With WC, we obtain for MnCd2S3 (P63mc, no. 186) (ε_biax = +1% in the (11-20) plane) (remark: not the ground state) a highest spin moment of any atom of 4.546 Bohr magnetons.

Calculations on Ta3Ge2Si4 (C222, no. 21) with r2SCAN yield a volume of 14.9 Å³ per atom.

Experiment gives unstrained Sn3SSe5 (alloy, P-3m1) an optical gap of 1.41 eV (300 K, piezoreflectance). Calculations on Sn3SSe5 (R3, no. 146) (+1.2% shear deformation between [1-100] and [11-20]) with evGW0@r²SCAN yield a calculated band-gap energy of 1.52 eV.

Calculations on In4GaAs5 (Cm, no. 8) with HSE06 yield a formation energy per atom of -0.37 eV atom⁻¹.

With PBE0-1/3, we obtain for SnGeSi4 (P3m1, no. 156) (external pressure of 2 GPa) a calculated minimum direct energy gap of 2.069 eV.

Calculations on Ta4Mo5 (P-3m1) with r2SCAN yield a volume of 16.5 Å³ per atom.

With r2SCAN, we obtain for Mn2Sc3Mg (P4/mmm, no. 123) (remark: doubtful: it relaxed to a cell whose proportions differ from the given one's by over 8%) a volume of 20.8 Å³ per atom.

Calculations on HgCdZnAsI3 (Pm, no. 6) with LDA yield a mixing enthalpy with respect to Pm Cd2HgAsI3 and Pm Zn2HgAsI3 of -2.889 meV/atom.

Calculations on LiVSeS2 (Cm) with HSE06 yield a max. Γ phonon freq. (computed cell) of 528.4 cm^-1 and a mixing enthalpy with respect to Cm LiVSe3 and Cm LiVS3 of -7.542 meV/atom.

Calculations on Al4Ru5Ti (P4/mmm, no. 123) with PET-MAD-S 1.6 (machine-learned potential) yield a formation energy per atom of -0.75 eV atom⁻¹.

Calculations on ZrSrSO6 (P312, no. 149) (+2.4% shear deformation between [11-20] and [0001]) with r2SCAN yield a lowest ω_opt(Γ) (< 0 if imaginary) of 51.88 cm^-1, a mean clamped-ion dielectric constant of 3.475 and a n_avg (long-wavelength limit, mean over directions) of 1.864.

Calculations on SnIn3Au2 (P-4m2, no. 115) with r2SCAN yield a cell parameter a of 4.658 Å, a unit cell dimension c of 6.647 Å, a crystal density of 9.866 g/cm^3 and an average nearest-neighbor distance ⟨dNN⟩ of 2.859 Å.

Calculations on SnCuNi2 (I4/mmm, no. 139) (ε_biax = +1% in the (001) plane) with HSE06 (remark: doubtful: it relaxed to a cell whose proportions differ from the given one's by over 8%) yield an average DOS within approximately ±0.2 eV of the Fermi level of 0.391 states/eV per atom, an average vF of 8.488 10⁵ m/s, an energy difference ΔE with respect to the unstrained lattice of 0.269 meV/atom and a mean in-plane stress (negative in compression) of 0.316 GPa.

Calculations on CaS3 (Aea2) with PBEsol+D3(BJ) yield a volume of 20.3 Å³ per atom.

Calculations on CoTaO3 (R-3) with PBEsol+DMFT yield a largest lasting magnetic moment of any d shell in the paramagnetic regime of 1.920 Bohr magnetons and a largest instantaneous d-electron local moment of 1.982 Bohr magnetons.

Calculations on alpha-Ti (P63/mmc) (-0.5% uniaxial strain along [11-20]) with r²SCAN+rVV10 yield an average DOS within approximately ±0.2 eV of the Fermi level of 0.920 states/eV per atom, an average vF of 3.142 10⁵ m/s, an energy difference ΔE with respect to the unstrained lattice of 0.324 meV/atom and a uniaxial tensile stress (negative in compression) of -0.683 GPa.